Computed values

r2SCAN+rVV10 predicts that F6FeNaPd (P312) has a volume of 12.2 Å³/atom.
DFT (r2SCAN) predicts that CsLu2O4Rb (Pnma) has a clamped-ion permittivity ε∞ computed with the r2SCAN functional of 3.75.
DFT (r2SCAN) predicts that CoH5K2 (I4mm) has a volume of 15.3 Å³/atom.
DFT (r2SCAN) gives LiO6SbSc2 (P21/c) a density of 4.73 g/cc, a signed distance to the hull of all other phases (positive above) of 46 meV per atom and a crystal binding energy relative to isolated atoms of 5.73 eV atom⁻¹.
hybrid DFT (HSE06) predicts that AsBaNa (P-62m) has a calculated smallest direct gap of 1.39 eV.
HSE06+D3 gives Hf2CCl2 (P-3m1) a calculated E_gap of 0.00 eV.
r2SCAN+rVV10 predicts that HgSe2Ta4 (I4/mmm) has a total magnetic moment per atom of 0.00 μ_B/atom.
DFT (r2SCAN) gives Bi2Eu (I41/amd) a bulk elastic modulus of 41 GPa.
r2SCAN+U gives CrO3Ti (Cc) (remark: the magnetic order is undecided) a total magnetic moment per atom of 0.40 μ_B/atom.
r2SCAN+rVV10 predicts that GeH4 (germane) (R-3m) has a total magnetic moment per atom of 0.00 μ_B/atom.
Experimentally, BaSnF4 (P4/nmm) has a density of 5.15 g/cm³ (tetragonal, X-ray density). HSE06+D3 gives BaSnF4 (P4/nmm) a calculated smallest direct gap of 4.50 eV, a density of 5.46 g/cc and a signed distance to the hull of all other phases (positive above) of -20 meV per atom.
DFT (r2SCAN) gives Cs4Na2Tl2Pb7 (P1) a volume of 45.4 Å³/atom.
DFT (r2SCAN) gives LaPtGe (P-6m2) a volume of 23.0 Å³/atom.
Experiment gives Bi2Se3 (R-3m) a band gap of 0.3 eV (quintuple-layer structure, ARPES) and a density of 7.51 g/cm³ (tetradymite). HSE06+D3 gives paraguanajuatite (bismuth selenide) a calculated smallest direct gap of 0.75 eV, a density of 7.81 g/cc and a signed distance to the hull of all other phases (positive above) of -61 meV per atom.
DFT (r2SCAN) predicts that Sc3Hf2AuGa3 (P63/mcm) has a volume of 19.7 Å³/atom.
DFT (r2SCAN) predicts that F4IKPb (I4mm) has a total magnetic moment per atom of 0.00 μ_B/atom.
DFT (r2SCAN) predicts that Ni2CoSi (F-43m) has a volume of 10.6 Å³/atom.
DFT (r2SCAN) gives GdMg7 (Fm-3m) a maximum on-site magnetic moment of 7.77 μ_B, a magnetisation μ0M of 0.56 T, a Fermi-level spin polarization magnitude of 39 % and an energy change from FM to the most stable non-FM ordering of 171 meV per magnetic atom.
PBEsol+DMFT at 600 K, paramagnetic gives Li2CoSiO4 (I-4) (double counting: following, kelvin: 600) a paramagnetic bandgap Eg calculated with DMFT of 5.2 eV, a largest long-lived local moment of the paramagnet along a single axis from dynamical mean-field theory of 2.9 μ_B and a largest DMFT instantaneous local moment m_inst along the spin quantisation axis of 2.89 μ_B.
DFT (r2SCAN) gives F4KPd (P21/c) a ΔEf of -2.07 eV atom⁻¹.
DFT (r2SCAN) predicts that Co15La2Li2 (R-3m) has a total magnetic moment per atom of 1.29 μ_B/atom.
In experiments on MnB (Pnma), the Curie-Weiss temperature is 579 K (from the paramagnetic susceptibility, on a polycrystal). PBE force theorem predicts that β-manganese monoboride (transition: Curie) has a force-theorem Weiss temperature of 1265 K, a magnon bandwidth W (force theorem) of 476 meV and a spin-wave stiffness constant (magnetic force theorem) of 339 meV Å².
DFT (r2SCAN) predicts that BaCu5Ge3 (Cmcm) has a total magnetic moment per atom of 0.00 μ_B/atom.
r2SCAN+U gives AgCuVF8 (P-1) a density of 4.17 g/cc and a signed distance to the hull of all other phases (positive above) of 56 meV per atom.
DFT (r2SCAN) predicts that CeNiSi2 (Cmcm) has a ΔEf of -0.84 eV atom⁻¹.
DFT (r2SCAN) gives Ba6N3I2Cl (P-3m1) a total magnetic moment per atom of 0.00 μ_B/atom.
r2SCAN+rVV10 predicts that Hf3Ni3Sb4 (R3m) has a volume of 21.4 Å³/atom.
r2SCAN+U gives Li4Fe3RuO8 (Pm) a density of 4.89 g/cc and a signed distance to the hull of all other phases (positive above) of 52 meV per atom.
DFT (r2SCAN) predicts that Al3Os4Re (Im-3m) has a density of 15.46 g/cc, a signed distance to the hull of all other phases (positive above) of 88 meV per atom, a crystal binding energy relative to isolated atoms of 6.66 eV atom⁻¹ and an electronic density of states at the Fermi level N(EF) of 0.37 per eV per atom.
DFT (r2SCAN) gives CsF5Mg2 (I41md) a density of 3.39 g/cc and a crystal binding energy relative to isolated atoms of 4.60 eV atom⁻¹.
DFT (r2SCAN) predicts that Au2Ca2In (P4/mbm) has a G-modulus of 19 GPa and a Young's modulus (Y) of 52 GPa.
DFT-PBE gives Os2Si2TaZr (Pmn21) a ΔEf of -0.69 eV atom⁻¹.